AuKNa2O2 (space group Pnnm, #58), neutral vacant K site, 24-atom cell by r²SCAN (remark: doubtful) => net magnetic moment of the simulation cell (spin only) 1 μB
Ba6SnSiO10 (space group I-42m) by PBEsol => average electron effective mass 0.57 mₑ
t-zirconia (1 0 0), 9.1 Å film by LDA => valence band maximum below the vacuum level 5.56 eV
ordered HgSe0.5Te0.5 (space group P3m1, #156) by PBE => calculated energy separation between the highest filled and lowest empty states 0.000 eV
CdHgSSe (space group R3m, #160) by Stillinger-Weber (force field) => volume per atom 26.4 A^3/atom
InVO4 (space group Cmcm) by CHGNet 0.3.0 (machine-learned potential) => volume per atom 14.4 A^3/atom [expt.: volume 13.53 Å³/atom (diffraction)]
SnGeS4 (space group P2/m) by r²SCAN (remark: doubtful: it includes the strain energy of another functional's geometry) => heat of formation -0.35 eV per atom
AlCuSe4Si (space group C2, #5) by PBE => a-axis length 7.776 Å, lattice parameter b 10.81 Å, lattice parameter c 8.004 Å
PdNiGe2 (space group P21/m) by PBE => heat of formation -0.36 eV per atom
CGeSi2 (11-20) (space group P3m1, #156), 8.7 Å film by r²SCAN => valence band maximum below the vacuum level 4.58 eV
Sr2Pd3AuGe4 (space group C222) by PET-MAD-S 1.6 (machine-learned potential) => volume per atom 20.2 A^3/atom
B5NP4 (space group Cm, #8), neutral vacant B site (site 1 of 5), 30-atom cell, from the pure elements by PBE+D3(BJ) (remark: doubtful: it includes the strain energy of another functional's geometry) => defect formation enthalpy ΔHf 3.61 eV
Al3N4Y (11-20) (space group P3m1, #156), 6.5 Å film by HSE06 => calculated minimum direct energy gap 3.184 eV
Mo2O8VW (space group Cm, #8) by PBE+D3(BJ) => theoretical density 6.854 g/cm³, mean nearest-neighbour distance 2.000 Å, a-axis length 20.35 Å, lattice parameter b 2.802 Å, lattice parameter c 4.853 Å, lattice parameter β (conventional cell) 103.8 degrees
ordered Hf0.5Ti0.5S2, 2D sheet by HSE06 => electron affinity 5.38 eV
SSe5Sn3 (space group Cm, #8), 2D sheet, 1 layer by rev-vdW-DF2 (remark: doubtful) => valence band maximum below the vacuum level 6.16 eV